{"formula": "Ga2RhRu", "sg": "Fm-3m", "case": "neutral gallium-on-ruthenium antisite (Ga_Ru), 32 atoms per supercell, pure elements as reference", "xc": "MACE-MPA-0 (machine-learned potential)", "formation enthalpy [eV]": 1.11}
{"formula": "NiCuAl", "sg": "Imm2", "case": "(100) surface, 6.8 Å film", "xc": "LDA", "WF [eV]": 4.24}
{"formula": "AlV(110) surface", "sg": "P4/mmm", "case": "slab thickness = 3.8 Å", "xc": "PBEsol", "remark": "doubtful: it includes the strain energy of another functional's geometry", "E_surf [J/m2]": 1.98}
{"formula": "In2SrBaO5", "sg": "Cc", "case": "neutral missing indium atom (v_In) (6-fold site), periodic cell with 36 atoms", "xc": "PBE", "maximum local spin moment [μ_B]": 0.357}
{"formula": "GeSiN2O(010) surface", "sg": "Cc", "case": "slab thickness = 11.4 Å", "xc": "SevenNet-0 (machine-learned potential)", "E_surf [J/m2]": 1.76}
{"formula": "ScYF6", "sg": "Fm-3m", "case": "titanium-for-yttrium substitution (Ti_Y), 1/4 substitution", "xc": "revPBE", "remark": "doubtful: it includes the strain energy of another functional's geometry", "energy of substitution [eV]": 3.80}
{"formula": "alpha-AlLiO2", "xc": "revPBE", "remark": "doubtful: it includes the strain energy of another functional's geometry", "E_form [eV atom⁻¹]": -2.61, "measured": "AlLiO2 (P41212): formation enthalpy -1190 kJ/mol (298 K, Kubaschewski's thermochemical tables)"}
{"formula": "LiNbO3", "sg": "C2/m", "xc": "HSE06", "theoretical VBM–CBM gap [eV]": 5.14, "measured": "LiNbO3 (R3c): optical gap 3.81 eV (powder, direct allowed Tauc fit, UV-Visible Tauc plot)"}
{"formula": "Cu3Se2", "sg": "P-42_1m", "xc": "PBEsol", "unit cell dimension a [angstrom]": 6.241, "lattice parameter c [angstrom]": 4.329, "calculated density [g cm⁻³]": 6.866, "average distance from each atom to its closest neighbor [angstrom]": 2.419, "shortest interatomic contact [angstrom]": 2.398, "measured": "a = 6.402, c = 4.276 Å (umangite, tetragonal), density 6.604 g/cm³ (umangite, X-ray density)"}
{"formula": "MoGe(10-10) surface", "sg": "P6/mmm", "case": "slab thickness = 6.2 Å", "xc": "revPBE", "theoretical VBM–CBM gap [eV]": 0.00}
{"formula": "ZrV2N3", "sg": "P-3m1", "xc": "PET-MAD-S 1.6 (machine-learned potential)", "average volume per atom [Å³ per atom]": 9.9}
{"formula": "Ni2Co2V4Si3Ge", "sg": "Fmm2", "xc": "PBE", "magnetic moment [Bohr magnetons per atom]": 0.14}
{"formula": "HfN", "sg": "P63/mmc", "case": "(10-10) surface, 10.8 Å film", "xc": "SevenNet-0 (machine-learned potential)", "E_surf [J/m2]": 1.94}
{"formula": "ZnFe2O4", "sg": "I41/amd", "case": "neutral O vacancy, 28-atom cell, from the pure elements", "xc": "optB88-vdW", "formation enthalpy [eV]": 3.77}
{"formula": "Al3GaPSb2As", "sg": "Pm", "xc": "PET-OMAD-S (machine-learned potential)", "modulus of rigidity (Hill average) [GPa]": 31.92, "Young's modulus (Voigt–Reuss–Hill average) [GPa]": 81.49, "maximum phonon frequency at Γ (simulation cell) [1/cm]": 393.4, "mixing energy relative to GaAl3PAs3 and GaAl3PSb3 in the Pm structure [meV per atom]": 0.988, "Poisson's ratio from the Hill-averaged bulk and shear moduli": 0.277, "calculated Vickers hardness (empirical relation) [GPa]": 4.820}
{"formula": "MoHfAs4(010) surface", "sg": "Cm", "case": "slab thickness = 6.7 Å", "xc": "optB88-vdW", "WF [eV]": 4.67}